LuO2 [P-1]; DFT-r2SCAN; density 9.163 g/cc; average nearest-neighbor distance 1.995 Å; a-axis lattice constant 3.643 Å; b lattice parameter 5.486 Å; unit-cell edge length c 6.348 Å; avg. 1NN shell distance (Lu site) 2.264 Å
ScGeSbSe4 [R3m]; r2SCAN+rVV10; density 5.262 g/cc; average nearest-neighbor distance 2.684 Å; a-axis lattice constant 3.896 Å; unit-cell edge length c 39.99 Å; avg. 1NN shell distance (Se site) 2.771 Å
CSi3 [P-3m1]; DFT-r2SCAN; density 2.716 g/cc; average nearest-neighbor distance 2.024 Å; a-axis lattice constant 3.404 Å; unit-cell edge length c 11.73 Å; average of the 4 shortest interatomic distances from the C site 2.009 Å
Cd2SeS [P-4m2]; DFT-r2SCAN; density 5.138 g/cc; average nearest-neighbor distance 2.582 Å; average distance between S and its 4 nearest neighbours 2.562 Å; average distance between Se and its 4 nearest neighbours 2.644 Å
VZnAl2 [I-4m2]; DFT-r2SCAN; density 4.989 g/cc; average nearest-neighbor distance 2.592 Å; a-axis lattice constant 3.666 Å; unit-cell edge length c 8.435 Å; average of the 12 shortest interatomic distances from the V site 2.727 Å
Ga2AlBi3 [Pmm2]; DFT-r2SCAN; density 6.829 g/cc; average nearest-neighbor distance 2.751 Å; a-axis lattice constant 4.503 Å; b lattice parameter 13.50 Å; unit-cell edge length c 6.348 Å; average of the 4 shortest interatomic distances from the Bi site 2.754 Å
NbV2N [C2/m]; DFT-r2SCAN; density 6.986 g/cc; average nearest-neighbor distance 2.014 Å; a-axis lattice constant 7.961 Å; b lattice parameter 4.436 Å; unit-cell edge length c 2.830 Å; angle between the a and c axes of the conventional cell 96.60 °
Cs5CuSb2 [R-3m]; DFT-r2SCAN; density 4.507 g/cc; average nearest-neighbor distance 3.355 Å; a-axis lattice constant 6.474 Å; unit-cell edge length c 29.58 Å; avg. 1NN shell distance (Cs site) 4.119 Å
ZrAgAl2 [P4/mmm]; DFT-r2SCAN; density 5.954 g/cc; average nearest-neighbor distance 2.897 Å; a-axis lattice constant 4.211 Å; unit-cell edge length c 3.979 Å; average of the 12 shortest interatomic distances from the Ag site 2.924 Å
Au3In2GaO6 [C2/m]; DFT-r2SCAN; density 9.918 g/cc; average nearest-neighbor distance 2.049 Å; a-axis lattice constant 5.557 Å; b lattice parameter 9.635 Å; unit-cell edge length c 6.444 Å; angle between the a and c axes of the conventional cell 106.8 °
Rb2BaSrSb2 [P-4m2]; DFT-r2SCAN; density 3.724 g/cc; average nearest-neighbor distance 3.580 Å; a-axis lattice constant 5.864 Å; unit-cell edge length c 8.290 Å; average of the 4 shortest interatomic distances from the Rb site 3.591 Å
Ce2NBi [P4/nmm]; DFT-PBEsol; density 8.665 g/cc; average nearest-neighbor distance 2.525 Å; a-axis lattice constant 4.611 Å; unit-cell edge length c 9.072 Å; avg. 1NN shell distance (Ce site) 2.396 Å [experiment: a = 4.755, c = 9.388 Å]
Ba4Ca4GaSn3 [P1]; DFT-r2SCAN; density 4.036 g/cc; average nearest-neighbor distance 3.293 Å; a-axis lattice constant 7.868 Å; b lattice parameter 8.060 Å; unit-cell edge length c 8.779 Å; average distance between Ga and its 11 nearest neighbours 3.474 Å
Co2AlGe2 [P-3m1]; DFT-r2SCAN; density 7.285 g/cc; average nearest-neighbor distance 2.375 Å; a-axis lattice constant 4.021 Å; unit-cell edge length c 4.723 Å; average of the 6 shortest interatomic distances from the Al site 2.437 Å
TlHSe [P-1]; r2SCAN+D3(BJ); density 6.110 g/cc; average nearest-neighbor distance 2.061 Å; a-axis lattice constant 4.143 Å; b lattice parameter 4.144 Å; unit-cell edge length c 10.39 Å; average of the 4 shortest interatomic distances from the Tl site 2.750 Å
RbHgAuS2 [Cmme]; DFT-HSE06; density 6.258 g/cc; average nearest-neighbor distance 2.601 Å; a-axis lattice constant 6.973 Å; b lattice parameter 13.64 Å; unit-cell edge length c 6.105 Å; average of the 4 shortest interatomic distances from the Hg site 2.614 Å
Na2SrOsO6 [Fm-3m]; DFT-PBEsol; density 4.566 g/cc; average nearest-neighbor distance 2.139 Å; a-axis lattice constant 8.484 Å; average of the 12 shortest interatomic distances from the Na site 3.011 Å
PdAl2Se4 [I-42m]; DFT-r2SCAN; density 4.718 g/cc; average nearest-neighbor distance 2.418 Å; a-axis lattice constant 5.256 Å; unit-cell edge length c 12.14 Å; average of the 4 shortest interatomic distances from the Pd site 2.519 Å
InAlTe3 [P21/m]; DFT-r2SCAN; density 4.723 g/cc; average nearest-neighbor distance 2.699 Å; a-axis lattice constant 8.529 Å; b lattice parameter 4.149 Å; unit-cell edge length c 10.70 Å; angle between the a and c axes of the conventional cell 103.0 °
Sr2NH [P-3m1]; DFT-r2SCAN; density 4.014 g/cc; average nearest-neighbor distance 2.636 Å; a-axis lattice constant 3.723 Å; unit-cell edge length c 6.559 Å; average of the 6 shortest interatomic distances from the Sr site 2.710 Å
NiPt [R-3m]; DFT-r2SCAN; density 15.85 g/cc; average nearest-neighbor distance 2.517 Å; a-axis lattice constant 2.685 Å; unit-cell edge length c 25.57 Å; average of the 12 shortest interatomic distances from the Ni site 2.601 Å
Sn7Ge3PbSi [P3m1]; DFT-r2SCAN; density 5.697 g/cc; average nearest-neighbor distance 2.678 Å; a-axis lattice constant 4.450 Å; unit-cell edge length c 21.83 Å; average distance between Si and its 4 nearest neighbours 2.689 Å; average distance between Pb and its 4 nearest neighbours 2.720 Å
GaAl2BN4 [R3m]; DFT-r2SCAN; density 4.132 g/cc; average nearest-neighbor distance 1.771 Å; a-axis lattice constant 3.003 Å; unit-cell edge length c 29.42 Å; avg. 1NN shell distance (N site) 1.837 Å
NbP [Cmcm]; DFT-r2SCAN; density 6.658 g/cc; average nearest-neighbor distance 2.515 Å; a-axis lattice constant 3.202 Å; b lattice parameter 8.918 Å; unit-cell edge length c 4.328 Å; average of the 2 shortest interatomic distances from the P site 2.515 Å [experiment: NbP (tetragonal, I41md): density = 6.54 g/cm³ (theoretical density)]